Simulation summary

At the r²SCAN level, Mg₉Ge₅ [P6₃/m, hexagonal] shows a bulk modulus of 59 GPa. At the r²SCAN level, SrNb₂O₆ [Pbcn, orthorhombic] shows a bulk modulus of 104 GPa. According to r²SCAN, Gd₂Mg₃Cd [P6₃/mmc, hexagonal] has a bulk modulus of 46 GPa. According to r²SCAN, Li₁₅Pb₄ [I4̄3d, cubic] has a bulk modulus of 23 GPa. At the r²SCAN level, Ti₃NbIr₂ [P4mm, tetragonal] shows a bulk modulus of 204 GPa. According to r²SCAN, Co₂AlGe [Fm3̄m, cubic] has a bulk modulus of 197 GPa. At the r2SCAN+rVV10 level, Y₃Bi₂Te [Immm, orthorhombic] shows a bulk modulus of 63 GPa. According to r2SCAN+rVV10, Tl₂CN₂ [P1̄, triclinic] has a bulk modulus of 20 GPa. At the r²SCAN level, Nb₈Ga [Fmmm, orthorhombic] shows a bulk modulus of 173 GPa. At the r²SCAN level, SrDyCuSe₃ [Pnma, orthorhombic] shows a bulk modulus of 51 GPa. At the r²SCAN level, Ba₄Zn₃Al [Pmm2, orthorhombic] shows a bulk modulus of 23 GPa. At the r2SCAN+rVV10 level, B1 HfC shows a bulk modulus of 250 GPa. Experiment gives it a bulk modulus of 242 GPa (room-temperature experiment of Brown et al. 1966). According to r²SCAN, Sc₃Pt₂In₃ [P6̄2m, hexagonal] has a bulk modulus of 102 GPa. At the r²SCAN level, Th₂Ir₆B [Fm3̄m, cubic] shows a bulk modulus of 236 GPa. According to r2SCAN+rVV10, Bi6TeO12 [R-3] has a bulk modulus of 86 GPa. According to r²SCAN, Pr3Ag4Sn4 [Immm] has a bulk modulus of 76 GPa. At the r2SCAN+rVV10 level, LiLa3Ga10 [Pmmm] shows a bulk modulus of 73 GPa. At the r²SCAN level, Mg₂TeO₅ [C2/c, monoclinic] shows a bulk modulus of 140 GPa. At the r²SCAN level, Sr₂Ag₂ZrS₅ [C2/m, monoclinic] shows a bulk modulus of 67 GPa. At the r²SCAN level, AgIn3As2Se2 [P-4m2] shows a bulk modulus of 53 GPa. According to r²SCAN, CsGdMgTe3 [Cmcm] has a bulk modulus of 19 GPa. According to r²SCAN, Zr₃TiO [Pm3̄m, cubic] has a bulk modulus of 138 GPa. According to r²SCAN, Sr₃MgSn₃ [Pmmn, orthorhombic] has a bulk modulus of 36 GPa. At the r2SCAN+rVV10 level, BaGe₂O₅ [Cmce, orthorhombic] shows a bulk modulus of 122 GPa.